Computed values

crystal, space group, system, method, remark, calculated band-gap energy [eV], experimental value
Ag3PtSc4, P4/mmm, -, LAK, -, 0.00, -
La2PbRu2Si, P4mm, -, revTPSS, -, 0.00, -
ordered Mg3Si0.5Ge1.5, Amm2, -, PBEsol, -, 0.00, -
rhombohedral potassium niobium oxide, R3m, shear strain of +1.5% between the [11-20] and [1-100] directions, HSE06, -, 3.83, -
double perovskite La2LiO6Ru, -, "biaxial ε∥ = -2.4%, (001) plane", HSE06, -, 2.19, -
B2 CoFe, Pm-3m, -, LDA, -, 0.00, "CoFe (phase not stated): band gap = 0 eV (metallic, no gap)"
Ni2CuAl, Pmmn, -, PBEsol, -, 0.00, -
Sc5Pt4Sn, P4/mmm, +2.4% uniaxial strain along [100], LDA (VWN), -, 0.00, -
Mo2Se2Te4V, P3m1, -, HSE06, -, 0.00, -
C5H8Cl8Nb2O5, P21/c, -, DD-r2SCANH, -, 4.88, -
Au7Ni2, P-31m, -0.5% uniaxial strain along [1-100], r2SCAN+rVV10+SOC, -, 0.00, -
Mg2RuCu, P4/mmm, -, PBEsol, -, 0.00, -
LaScAg2Cd2P4, P3m1, -, HSE06, -, 1.08, -
TiAgCo2, P4/mmm, -, HSE06, doubtful, 0.00, -
C5H10N10O2, P-1, external pressure of 2 GPa, r2SCAN+D3(BJ)-ATM, -, 3.46, -
tantalum monophosphide (TaP), I41md, "biaxial ε∥ = +1.5%, (100) plane", HSE06, -, 0.00, "unstrained TaP (I41md): band gap = 0 eV (metallic, no gap)"
Cr6InP, Pm-3, at the lattice parameters of Cr6AlP, HSEsol, -, 0.00, -
Bi2Te3, P-3m1, +2% biaxial strain in the (0001) plane, HSE06+D3, -, 0.95, "unstrained Bi2Te3 (tellurobismuthite, R-3m): band gap = 0.15 eV"
α-nickel(II) molybdate, C2/m, "biaxial ε∥ = +2.4%, (001) plane", HSE06, -, 4.22, unstrained NiMoO4 (C2/m): band gap = 2.2 eV
Hg4PbTe5, R-3m, -, HISS, -, 0.00, -
TiSiC2, R3m, R3m order with 12% unlike pairs, mTASK, -, 1.02, -
ordered In2Al0.5Ga2.5As4Bi, C2, -, LDA, -, 0.00, -
InGaTa2O8, Cm, -, HSE06, -, 5.68, -
F6HfTa, Fm-3m, -, r2SCAN, "doubtful: a missing or small moment may come from starting with too little spin, or none", 0.00, -
SrSb2O4, R-3m, -, HSE06+D3, -, 2.97, -
delafossite CuMnO2, R-3m, -, vdW-DF-C09, -, 0.00, -
R-12 (CCl2F2), Fdd2, -, LDA, -, 5.67, -
rhombohedral bismuth triselenide, -, uniaxial strain ε = +0.5% along [11-20], HSE06+D3, -, 0.91, "unstrained Bi2Se3 (tetradymite, R-3m): band gap = 0.27 eV (298 K)"
In2Pd3Sn3, R-3m, external pressure of 5 GPa, HSE06, -, 0.00, -
Mo2S2Te4W, P3m1, uniaxial strain ε = +2% along [11-20], LDA, -, 0.00, -
FeGeSm, P4/nmm, -, N12, -, 0.00, -
Ag5SeTe2, C2/c, "biaxial ε∥ = +1.2%, (001) plane", LDA, -, 0.00, -